DFT results

LaSiBO5 stillwellite [P31]
functional: r²SCANh
volume: 11 Å³/atom
experiment: volume = 11.33 Å³/atom (diffraction)

strontium tin oxide SrSn3O4 [P-62c]
functional: r²SCAN
volume: 18 Å³/atom

SiSeS [P21/c]
functional: r²SCAN+rVV10
volume: 25 Å³/atom

2H-AuAlO2 [P63/mmc]
functional: r²SCAN
volume: 11 Å³/atom

palladium antimonide Pd7Sb [Fm-3m]
functional: r²SCAN
volume: 16 Å³/atom

tungsten nitride W5N6 [P63/mcm]
functional: r²SCAN
volume: 11 Å³/atom

Ti2GeC MAX phase [P63/mmc]
functional: r²SCAN
volume: 13 Å³/atom

LaCu2In2 [P4/nmm]
functional: r²SCAN+rVV10
volume: 21 Å³/atom

CuGaTeS [Cc]
functional: r²SCAN+rVV10
volume: 22 Å³/atom

terbium zinc telluride Tb5ZnTe4 [C2/m]
functional: r²SCAN+rVV10
volume: 28 Å³/atom

samarium aluminum sulfide Sm2AlS [Cmcm]
functional: r²SCAN
volume: 25 Å³/atom

Pr-Y-Co compound PrYCo4 [F-43m]
functional: r²SCAN
volume: 16 Å³/atom

Pt-Al compound PtAl5 [Cmmm]
functional: r²SCAN
volume: 15 Å³/atom

zirconium gallium sulfide Zr4Ga2S [C2/m]
functional: r²SCAN
volume: 20 Å³/atom

potassium zirconium sulfide KZr5S8 [C2/m]
functional: r²SCAN
volume: 22 Å³/atom

yttrium scandium gallium oxide Y2Sc2Ga2O [I4/mmm]
functional: r²SCAN
volume: 20 Å³/atom

Er-Fe-Al compound ErFe2Al [P63/mmc]
functional: r²SCAN
volume: 16 Å³/atom

titanium vanadium oxide Ti2VO5 [P21/m]
functional: r²SCAN+U
volume: 12 Å³/atom

indium gallium oxide In2Ga4O9 [C2/m]
functional: r²SCAN
volume: 12 Å³/atom

rubidium copper hafnium selenide RbCuHfSe3 [P21/m]
functional: HSE
volume: 27 Å³/atom

barium tin antimonide BaSnSb2 [Pnma]
functional: r²SCAN+rVV10
volume: 35 Å³/atom

InSbSe4 [P2/m]
functional: r²SCAN+rVV10
volume: 26 Å³/atom

Mg6Rh5Cu [Immm]
functional: r²SCAN
volume: 15 Å³/atom

NaAuTe [P63/mmc]
functional: r²SCAN
volume: 27 Å³/atom
experiment: volume = 25.54 Å³/atom (diffraction)

Sr-Pt-In compound Sr2Pt4In3 [Cmce]
functional: r²SCAN
volume: 22 Å³/atom

Mg6Se5S [C2/m]
functional: r²SCAN
volume: 20 Å³/atom

K2Pd2Sn [P-3m1]
functional: r²SCAN+rVV10
volume: 36 Å³/atom

TbCo4Ga [P6/mmm]
functional: r²SCAN
volume: 14 Å³/atom

Ce-Mg-Rh compound CeMg4Rh2 [P42/mnm]
functional: r²SCAN
volume: 21 Å³/atom

indium niobium oxide InNb3O9 [P21]
functional: GGA-PBEsol
volume: 12 Å³/atom

ytterbium difluoride (YbF2) [P42/mnm]
functional: r²SCAN
volume: 17 Å³/atom

CaNiGe2O6 [C2/c]
functional: r²SCAN+U
volume: 12 Å³/atom